LiMnVF6 (P42nm): calculated and measured properties

### Lattice constant a
| source | value | notes |
|---|---|---|
| DFT (r2SCAN) | 4.694 Å | calculated |
| lab | 4.735 Å | 293 K, diffraction |

### Volume
| source | value | notes |
|---|---|---|
| hybrid DFT (HSE06) | 11.77 Å³/atom | calculated |
| DFT-PBE | 12.05 Å³/atom | calculated |
| DFT (r2SCAN) | 11.46 Å³/atom | calculated |
| DFT-PBEsol | 11.45 Å³/atom | calculated |
| MACE-MPA-0 (machine-learned potential) | 12.61 Å³/atom | calculated |
| r²SCAN+U | 11.65 Å³/atom | calculated |
| r²SCAN+rVV10 | 11.39 Å³/atom | calculated |
| PET-OMat-S (machine-learned potential) | 12.29 Å³/atom | calculated |
| lab | 11.72 Å³/atom | 293 K, diffraction |

### Lattice constant c
| source | value | notes |
|---|---|---|
| DFT (r2SCAN) | 9.359 Å | calculated |
| lab | 9.41 Å | 293 K, diffraction |